Computed values

Within r²SCAN+rVV10, Na1 O6 Re1 Si1 [P2/c] is found to have a volume of 13.2 Å³/atom.

Within r2SCAN meta-GGA, C3 Cr4 Nb2 [C2/m] is found to have a volume of 10.9 Å³/atom.

Ge1 W6 [P4/mmm] was studied in r2SCAN meta-GGA, where its volume equals 15.7 Å³/atom.

In2AlAsP2 [Cmc21] was studied in r²SCAN+rVV10, where its volume equals 24.4 Å³/atom.

Cu4 Nb1 [Pmma] was studied in r2SCAN meta-GGA, where its volume equals 12.7 Å³/atom.

Ir2 Ni1 O5 [Pnnm] was studied in r²SCAN+U, where its volume equals 10.5 Å³/atom.

Ca3RuCu2 [P21/m] was studied in r2SCAN meta-GGA, where its volume equals 23.8 Å³/atom.

F6 Nb1 Sn1 [P21/c] was studied in r²SCAN+rVV10, where its volume equals 14.3 Å³/atom.

Ge1 O6 Zr2 [P21/c] was studied in r2SCAN meta-GGA, where its volume equals 11.1 Å³/atom.

Within r²SCAN+U+rVV10, molybdenum dibromide [P21/c] is found to have a volume of 29.8 Å³/atom.

Co1 I7 Ti1 Y1 [P-1] was studied in r²SCAN+U+rVV10, where its volume equals 39.5 Å³/atom.

Within optB86b-vdW, bismuth monosulfide [P-3m1] is found to have a volume of 27.4 Å³/atom.

Bi1 O4 Ru1 [P2/c] was studied in r2SCAN meta-GGA, where its volume equals 12.8 Å³/atom.

Within r²SCAN+rVV10, SrAg2F4 [P4/mmm] is found to have a volume of 14.4 Å³/atom.

Within r2SCAN meta-GGA, Al3 Co8 Cu1 Ta4 [Pm-3m] is found to have a volume of 12.9 Å³/atom.

Within r2SCAN meta-GGA, Se5 Sr2 Y2 [P4/mmm] is found to have a volume of 29.8 Å³/atom.

Ag2 Hf1 Ir1 O5 [Pmn21] was studied in r2SCAN meta-GGA, where its volume equals 12.9 Å³/atom.

Ge1 Se6 Si2 [I-42d] was studied in r²SCAN+rVV10, where its volume equals 26.1 Å³/atom.

Within r2SCAN meta-GGA, dilithium hydroxide chloride [Pnma] is found to have a volume of 14.7 Å³/atom.

Within r2SCAN meta-GGA, Mg2Sc2Te5 [P-1] is found to have a volume of 28.9 Å³/atom.

Cl4 Fe2 O1 [Pnnm] was studied in r²SCAN+U+rVV10, where its volume equals 22.8 Å³/atom.

I4 Rb3 Tl1 [R-3m] was studied in r²SCAN+rVV10, where its volume equals 47.0 Å³/atom.

Within r²SCAN+rVV10, In1 Sb2 Sc1 [P3m1] is found to have a volume of 29.6 Å³/atom.

CdGaAlS4 [I-4] was studied in HSE06 hybrid DFT, where its volume equals 23.0 Å³/atom.

Within r2SCAN meta-GGA, Mg1 Mn1 O2 [R-3m] is found to have a volume of 10.1 Å³/atom.

Within r2SCAN meta-GGA, C2 Nb3 Sb1 [P63/mmc] is found to have a volume of 14.3 Å³/atom.

Within r2SCAN meta-GGA, Ge1 Ru3 Sc1 [P21/m] is found to have a volume of 15.2 Å³/atom.

In1 Sb4 Sc1 Sr3 [P2/m] was studied in r2SCAN meta-GGA, where its volume equals 34.9 Å³/atom.

Within r2SCAN meta-GGA, Cu2 Rh1 Sc1 [P3] is found to have a volume of 14.1 Å³/atom.

Within r2SCAN meta-GGA, CrMn2GeC [Cmcm] is found to have a volume of 12.0 Å³/atom.

Ba1 N2 Si1 [Cmce] was studied in r2SCAN meta-GGA, where its volume equals 15.2 Å³/atom. Experiment gives it a volume of 15.09 Å³/atom (150 K, diffraction).

CuAlSn2 [P21] was studied in r2SCAN meta-GGA, where its volume equals 24.1 Å³/atom.